First-principles data

According to r²SCAN, Ag (Fm-3m) (+4.5% shear strain between [110] and [001]) has a D(E) averaged from about 0.2 eV below to about 0.2 eV above EF of 0.255 states/eV per atom, a Fermi velocity averaged over the Fermi surface of 14.71 10⁵ m/s, a direction-averaged Drude plasma frequency of 9.328 eV, a mean ρ0 × λ over crystal directions of 8.541 10⁻¹⁶ Ω m² and a shear stress of 1.437 GPa. Experimentally, unstrained Ag (Fm-3m) has a plasma energy of 9.2 eV (optical constants).

According to rev-vdW-DF2, ζ′-Au5Sn (+2.4% uniaxial strain parallel to [0001]) has a D(E) averaged from about 0.2 eV below to about 0.2 eV above EF of 0.246 states/eV per atom.

At the r²SCAN level, HfRh3 (Pm-3m) shows a D(E) averaged from about 0.2 eV below to about 0.2 eV above EF of 0.790 states/eV per atom and a Fermi velocity averaged over the Fermi surface of 4.703 10⁵ m/s.

According to PBE, rhombohedral Li3Ga2 (R-3m, rhombohedral) has a D(E) averaged from about 0.2 eV below to about 0.2 eV above EF of 0.194 states/eV per atom.

According to LDA, orthorhombic TaVN2 (Pmm2, orthorhombic) (in the TaNbN2 lattice) has a D(E) averaged from about 0.2 eV below to about 0.2 eV above EF of 0.105 states/eV per atom.

According to PBEsol, cubic NbMo (Pm-3m, cubic) has a D(E) averaged from about 0.2 eV below to about 0.2 eV above EF of 0.572 states/eV per atom, a Hill-averaged shear modulus GH of 86.50 GPa, an E_Hill of 231.0 GPa, a single-crystal elastic constant C11 of 401.7 GPa, a single-crystal elastic constant C12 of 150.0 GPa and a single-crystal elastic constant C44 of 67.04 GPa.

At the PBEsol+SOC level, cubic Ca3SiN (Pm-3m, cubic) shows a D(E) averaged from about 0.2 eV below to about 0.2 eV above EF of 0.758 states/eV per atom.

At the LDA level, L12 TiPd3 (+1.6% uniaxial strain parallel to [001]) (remark: doubtful) shows a D(E) averaged from about 0.2 eV below to about 0.2 eV above EF of 0.315 states/eV per atom.

At the PBEsol level, AlTaCN (P3m1) shows a D(E) averaged from about 0.2 eV below to about 0.2 eV above EF of 0.486 states/eV per atom, a Fermi velocity averaged over the Fermi surface of 2.585 10⁵ m/s, a Hill-averaged shear modulus GH of 79.89 GPa, an E_Hill of 211.5 GPa, a single-crystal elastic constant C11 of 337.1 GPa and a single-crystal elastic constant C12 of 127.0 GPa.

According to PBEsol, Pt (-1.5% (001) biaxial strain) has a D(E) averaged from about 0.2 eV below to about 0.2 eV above EF of 1.750 states/eV per atom, a Fermi velocity averaged over the Fermi surface of 4.324 10⁵ m/s, a direction-averaged Drude plasma frequency of 9.024 eV, an in-plane Drude plasma frequency of 9.055 eV, an intraband plasma energy for polarisation parallel to the c axis of 8.960 eV and a mean ρ0 × λ over crystal directions of 3.456 10⁻¹⁶ Ω m². In experiments on unstrained Pt (Fm-3m), the plasma energy is 5.15 eV (Drude fit by eye to infrared optical constants) and the plasma energy is 5.1 eV. In experiments on unstrained Pt (fcc, Fm-3m), the plasma energy is 5.15 eV (optical).

According to LDA, AgCd (Pm-3m) (+2.4% uniaxial strain along [111]) has a D(E) averaged from about 0.2 eV below to about 0.2 eV above EF of 0.252 states/eV per atom, a Fermi velocity averaged over the Fermi surface of 15.42 10⁵ m/s, a direction-averaged Drude plasma frequency of 9.436 eV, an in-plane Drude plasma frequency of 9.414 eV, an intraband plasma energy for polarisation parallel to the c axis of 9.480 eV and a mean ρ0 × λ over crystal directions of 8.740 10⁻¹⁶ Ω m².

At the PBEsol level, cubic Sc3In (Pm-3m, cubic) shows a D(E) averaged from about 0.2 eV below to about 0.2 eV above EF of 1.799 states/eV per atom, a Fermi velocity averaged over the Fermi surface of 1.722 10⁵ m/s, a Hill-averaged shear modulus GH of 35.86 GPa, an E_Hill of 91.15 GPa, a single-crystal elastic constant C11 of 101.3 GPa and a single-crystal elastic constant C12 of 48.81 GPa.

At the PBE level, C15 ZrMo2 (Fd-3m) shows a D(E) averaged from about 0.2 eV below to about 0.2 eV above EF of 0.566 states/eV per atom.

According to PBE+SOC, rock-salt HfC (Fm-3m) has a D(E) averaged from about 0.2 eV below to about 0.2 eV above EF of 0.137 states/eV per atom.

According to PBEsol, cubic ScCd (Pm-3m, cubic) (in the AgCd lattice) has a D(E) averaged from about 0.2 eV below to about 0.2 eV above EF of 1.125 states/eV per atom, a Fermi velocity averaged over the Fermi surface of 3.074 10⁵ m/s, a direction-averaged Drude plasma frequency of 4.350 eV and a mean ρ0 × λ over crystal directions of 9.959 10⁻¹⁶ Ω m².

According to r²SCAN, ScNi2Sn (Fm-3m) (on the lattice of ScNi2Ga) has a D(E) averaged from about 0.2 eV below to about 0.2 eV above EF of 0.534 states/eV per atom, a Fermi velocity averaged over the Fermi surface of 4.052 10⁵ m/s and a maximum local spin moment of 0.000 Bohr magnetons.

According to PBEsol, hexagonal Ru3Cu (P-6m2, hexagonal) has a D(E) averaged from about 0.2 eV below to about 0.2 eV above EF of 0.712 states/eV per atom, a Fermi velocity averaged over the Fermi surface of 5.192 10⁵ m/s, a Hill-averaged shear modulus GH of 134.7 GPa, an E_Hill of 348.0 GPa, a single-crystal elastic constant C11 of 518.0 GPa and a single-crystal elastic constant C12 of 183.7 GPa.

At the PBE level, orthorhombic NiAl2 (Cmcm, orthorhombic) shows a D(E) averaged from about 0.2 eV below to about 0.2 eV above EF of 0.454 states/eV per atom.

According to PBEsol, BP (P63/mmc) has a D(E) averaged from about 0.2 eV below to about 0.2 eV above EF of 0.262 states/eV per atom, a Fermi velocity averaged over the Fermi surface of 10.46 10⁵ m/s and a total energy per atom referenced to the wurtzite (B4) structure of 1105 meV per atom.

According to LDA, hexagonal TaP (P6_3/mmc, hexagonal) has a D(E) averaged from about 0.2 eV below to about 0.2 eV above EF of 0.445 states/eV per atom.

At the PBE level, TiRh3 (Pm-3m) shows a D(E) averaged from about 0.2 eV below to about 0.2 eV above EF of 0.863 states/eV per atom and a Fermi velocity averaged over the Fermi surface of 4.232 10⁵ m/s.

According to LDA, Ga3PBi2 (I-4m2) (remark: doubtful) has a D(E) averaged from about 0.2 eV below to about 0.2 eV above EF of 0.095 states/eV per atom.

At the PBE level, alpha-Hf (external pressure of 6 GPa) shows a D(E) averaged from about 0.2 eV below to about 0.2 eV above EF of 0.766 states/eV per atom and a Fermi velocity averaged over the Fermi surface of 3.690 10⁵ m/s.

According to PBEsol, Ru (external pressure of 1.5 GPa) has a D(E) averaged from about 0.2 eV below to about 0.2 eV above EF of 0.758 states/eV per atom, a Fermi velocity averaged over the Fermi surface of 7.035 10⁵ m/s, a Hill-averaged shear modulus GH of 217.8 GPa, an E_Hill of 542.9 GPa, a single-crystal elastic constant C11 of 639.1 GPa and a single-crystal elastic constant C12 of 214.2 GPa. In experiments on Ru (P63/mmc) at ambient pressure, the Young's modulus is 413.7 GPa (polycrystal, 293 K). In experiments on Ru (hcp, P63/mmc) at ambient pressure, the shear modulus is 173 GPa and the C11 is 562.6 GPa. In experiments on Ru (hexagonal, P63/mmc) at ambient pressure, the C12 is 188 GPa (single crystal, 298 K).